{"formula": "La5InSn2", "sg": "I4/mcm, #140", "xc": "DFT (r2SCAN)", "volume per atom [Å3/atom]": 33}
{"formula": "Rb3H3As2O8", "sg": "P1", "xc": "DFT (r2SCAN)", "volume per atom [Å3/atom]": 15}
{"formula": "C12H8CoN4", "sg": "C2/c, #15", "xc": "r²SCAN+rVV10", "volume per atom [Å3/atom]": 10}
{"formula": "Sr4CaMg", "sg": "C2/c", "xc": "DFT (r2SCAN)", "volume per atom [Å3/atom]": 50}
{"formula": "TiNiAu", "sg": "I4mm, #107", "xc": "DFT (r2SCAN)", "volume per atom [Å3/atom]": 14}
{"formula": "CaSc2Zr3N6", "sg": "C2/m, #12", "xc": "DFT (r2SCAN)", "volume per atom [Å3/atom]": 12}
{"formula": "K2TmSbTe4", "sg": "P2/m", "xc": "r²SCAN+rVV10", "volume per atom [Å3/atom]": 35}
{"formula": "Pd4AuSe", "sg": "C2/c, #15", "xc": "DFT (r2SCAN)", "volume per atom [Å3/atom]": 17}
{"formula": "C24H30N4NiO2", "sg": "P-1, #2", "xc": "r²SCAN+rVV10", "volume per atom [Å3/atom]": 9}
{"formula": "V5Ga4", "sg": "P63/mcm, #193", "xc": "DFT (r2SCAN)", "volume per atom [Å3/atom]": 14}
{"formula": "Ba2Sr2BiSbO", "sg": "I4mm, #107", "xc": "r²SCAN+rVV10", "volume per atom [Å3/atom]": 33}
{"formula": "SrCrSn2F8", "sg": "Pmmm", "xc": "r²SCAN+U", "volume per atom [Å3/atom]": 15}
{"formula": "NaNpO2(OH)2", "sg": "P212121, #19", "xc": "DFT (r2SCAN)", "volume per atom [Å3/atom]": 11, "experiment": "volume = 11.45 Å³/atom (298 K, diffraction)"}
{"formula": "SrIr2Sn2", "sg": "I4/mmm, #139", "xc": "DFT (r2SCAN)", "volume per atom [Å3/atom]": 22}
{"formula": "InTaOI4", "sg": "C2, #5", "xc": "r²SCAN+rVV10", "volume per atom [Å3/atom]": 31}
{"formula": "K2Ta3WO12", "sg": "R-3m", "xc": "DFT (r2SCAN)", "volume per atom [Å3/atom]": 16}
{"formula": "C12H10CuN4O4", "sg": "P21/c, #14", "xc": "r²SCAN+rVV10", "volume per atom [Å3/atom]": 10}
{"formula": "IrP3O9", "sg": "Cc, #9", "xc": "DFT (r2SCAN)", "volume per atom [Å3/atom]": 12}
{"formula": "CaLaAuGa", "sg": "F-43m, #216", "xc": "DFT (r2SCAN)", "volume per atom [Å3/atom]": 26}
{"formula": "TaNiRuPd", "sg": "Pmmm, #47", "xc": "DFT (r2SCAN)", "volume per atom [Å3/atom]": 14}
{"formula": "Ti2Cr4Zn3C3", "sg": "C2/c, #15", "xc": "DFT (r2SCAN)", "volume per atom [Å3/atom]": 12}
{"formula": "ADP (NH6PO4)", "sg": "I-42d, #122", "xc": "DFT (r2SCAN)", "volume per atom [Å3/atom]": 9, "experiment": "NH6PO4 (P212121): volume = 8.85 Å³/atom (diffraction)"}
{"formula": "C8H8N8O7", "sg": "P-1, #2", "xc": "r²SCAN+rVV10", "volume per atom [Å3/atom]": 10}
{"formula": "Sc2Rh3Sn", "sg": "P-3m1, #164", "xc": "DFT (r2SCAN)", "volume per atom [Å3/atom]": 16}